{"formula": "AlBNAs", "sg": "R3m", "case": "under 4 GPa", "xc": "PET-OMat-S (machine-learned potential)", "volume [Å³ per atom]": 12}
{"formula": "zinc-blende gallium arsenide", "sg": "F4̄3m", "xc": "PET-OMAD-S (machine-learned potential)", "volume [Å³ per atom]": 23, "experiment": "volume 22.59 Å³/atom (diffraction)"}
{"formula": "Sr₂PdO₃", "sg": "Immm", "xc": "SevenNet-l3i5 (machine-learned potential)", "volume [Å³ per atom]": 16, "experiment": "volume 15.10 Å³/atom (diffraction)"}
{"formula": "magnesium germanium nitride (MgGeN₂)", "sg": "R3m", "case": "-2.4% equibiaxial strain in (0001)", "xc": "PBEsol", "volume [Å³ per atom]": 12}
{"formula": "ceria (CeO₂)", "sg": "Fm3̄m", "case": "+2% equibiaxial strain in (001)", "xc": "PBEsol", "volume [Å³ per atom]": 13, "experiment": "unstrained CeO2 (Fm-3m): volume 13.20 Å³/atom (diffraction)"}
{"formula": "Li3AuO", "sg": "Pm-3m", "xc": "MACE-MPA-0 (machine-learned potential)", "volume [Å³ per atom]": 13}
{"formula": "GaAlP₂", "sg": "P3m1", "case": "under 8 GPa", "xc": "GFN1-xTB (tight binding)", "volume [Å³ per atom]": 20}
{"formula": "Pt2Al3", "sg": "P-3m1", "xc": "MEAM (force field)", "volume [Å³ per atom]": 16}
{"formula": "strontium nitride iodide (Sr₂NI)", "sg": "R3̄m", "xc": "PBEsol", "volume [Å³ per atom]": 26, "experiment": "volume 26.69 Å³/atom (150 K, diffraction)"}
{"formula": "La2S3", "sg": "P-3m1", "xc": "LDA", "volume [Å³ per atom]": 25, "experiment": "La2S3 (Pnma): volume 25.78 Å³/atom (diffraction)"}
{"formula": "BaMgS2", "sg": "P4/mmm", "xc": "PBE", "volume [Å³ per atom]": 27}
{"formula": "indium sulfide (In₂S₃)", "sg": "Cc", "xc": "PET-OMAD-S (machine-learned potential)", "volume [Å³ per atom]": 25, "experiment": "In2S3 (R-3c): volume 21.83 Å³/atom (diffraction)"}